[PBEsol] Li₂NbO₆Ta [Fm3̄m] (remark: doubtful): electron band mass = 0.39 m₀
[PBEsol] Mo3Co2Ni [Cmmm]: density = 10.22 g/cm³, avg. NN distance rNN = 2.601 angstrom, lattice parameter a = 3.699 angstrom, cell length b = 11.07 angstrom, unit-cell edge length c = 3.684 angstrom, average Mo-site bond length (14 nearest neighbors) = 2.763 angstrom
[LDA] B3 aluminium antimonide: direction-averaged optical dielectric constant = 11.80, directionally averaged long-wavelength refractive index = 3.434, optical anisotropy Δn (ne − no) = 0.000 [expt.: electronic permittivity 10.24 (cubic), refractive index 3.4 (zincblende, at 785 nm)]
[PBEsol] Ga5AlN6 [Cm], -0.8% biaxial strain in the (001) plane: E(ε) − E(0) = 1.699 meV atom⁻¹, average in-plane normal stress (+ tensile, − compressive) = -2.933 GPa
[LDA] BaSrCl4 [P4/mmm]: elastic tensor component C33 = 78.98 GPa, elastic tensor component C44 = 12.37 GPa, polycrystalline Poisson's ratio ν (Hill average) = 0.350, longitudinal sound speed in the polycrystalline material = 4.353 km/s, transverse sound velocity vt of the polycrystalline aggregate = 2.092 km/s, θD^el = 231.0 K
[MACE-MPA-0+D3(BJ) (machine-learned potential)] AlAs₂In₂P [Cm], pressure: 8 GPa: mean atomic volume = 23.3 Å³ per atom
[SevenNet-l3i5+D3(BJ) (machine-learned potential)] nevskite (bismuth monoselenide), (0001) biaxial strain, ε = -2.4%: mean atomic volume = 28.7 Å³ per atom [expt.: unstrained BiSe (Fm-3m): volume 26.87 Å³/atom (diffraction)]
[r2SCAN] C₂GeSi₃ [I4̄m2]: mean atomic volume = 13.7 Å³ per atom
[MACE-MPA-0 (machine-learned potential)] Mg3S2Se [Immm]: heat of formation = -1.36 eV atom⁻¹
[PW91] HfN₂Ta [P4/mmm], using the HfWN₂ cell parameters: density of electronic states g(E) within roughly 0.2 eV on either side of the Fermi level = 0.376 states/eV per atom, mean Fermi velocity ⟨vF⟩ = 9.572 10⁵ m/s
[PBEsol] Pb₂SeTe [R3m]: mean atomic volume = 39.8 Å³ per atom
[LDA] ReS₃SeW, atomically thin sheet (remark: doubtful: it includes the strain energy of another functional's geometry): heat of formation = -0.61 eV atom⁻¹